compound & symmetry & case & theory & result & lab value \\
\hline
Ni$_{3}$PtGe$_{4}$ & Pm & - & DFT-PBEsol & formation energy -0.41 eV per atom & - \\
SnGe3Si2N8 & Pm & +1.5% uniaxial strain along [100] & DFT-PBE & mean electron effective mass 0.29 electron masses & - \\
AlGa$_{3}$N$_{3}$P & P3m1 & strained +6.75% in shear between [0001] and [1$\bar{1}$00] & DFT-PBEsol & mean distance to the nearest neighbour 1.977 Å; shortest distance from N to its first shell of neighbours 1.888 Å; longest distance from N to its first shell of neighbours 2.024 Å & - \\
MgZn4Se5 & R3m & - & DFT-PBE & hole mass (harmonic mean over directions) 0.266 m_e & - \\
GeSi$_{2}$O$_{6}$ & C2 & +1% biaxial strain in (001), no Poisson relaxation & rigid-ion Morse (force field) & energy relative to the unstrained cell 0.634 meV/atom; mean in-plane stress, positive in tension 0.729 GPa & - \\
PtSSe & - & 2D form & DFT-PBE & lowest optical phonon at the zone centre (negative if imaginary) 200.7 cm⁻¹ & - \\
hexagonal copper monoselenide & - & - & PET-OMat-S (machine-learned potential) & volume 20.4 Å³ per atom & volume 19.31 Å³/atom (diffraction) \\
ZnNaP & P4/nmm & +3% [001] uniaxial strain, lateral dimensions fixed & DFT-PBEsol & energy relative to the unstrained cell 3.155 meV/atom; uniaxial stress, positive in tension 2.000 GPa & - \\